BaYFe2O5 (Pmma): calculated and measured properties

Volume
- experiment: 12.97 Å³/atom (diffraction)
- calculated, r²SCAN+U: 13.04 Å³/atom
- calculated, HSE: 12.94 Å³/atom
- calculated, r²SCAN: 12.76 Å³/atom